Computed values

Formula & Space group & System & Functional & Remark & Highest optical phonon frequency at Γ [1/cm] & experiment \\
\hline
SnPbSi2O8 & C2/m & - & r2SCAN & without LO-TO splitting & 827 & - \\
Ga5N4As & R3m & - & PBEsol & without LO-TO splitting & 649 & - \\
trigonal mercury selenide & P3$_2$21 & -1.5% uniaxial strain along [1-100] & r2SCAN & without LO-TO splitting & 227 & unstrained HgSe (F-43m): highest zone-centre phonon = 133 cm⁻¹ (90 K, Raman scattering) \\
HgZn3Te4 & P-43m & - & LDA & without LO-TO splitting & 186 & - \\
kawazulite (Bi$_2$Te$_2$Se) & - & +5.4% shear strain between [11-20] and [1-100] & HSE06+D3(BJ) & without LO-TO splitting & 163 & unstrained Bi2Te2Se (R-3m): highest zone-centre phonon = 154.7 cm⁻¹ (4 K, Raman scattering) \\
rhombohedral LaPdCu$_2$ & R3m & - & HSE06 & without LO-TO splitting & 201 & - \\
B4 magnesium selenide & - & -4.5% biaxial strain in the (10-10) plane & PBEsol & without LO-TO splitting & 300 & - \\
tetragonal AgLu$_2$AsSe$_2$ & I$\bar{4}$m2 & on the lattice of AgIn2AsSe2 & PET-OMAD-S (machine-learned potential) & without LO-TO splitting & 208 & - \\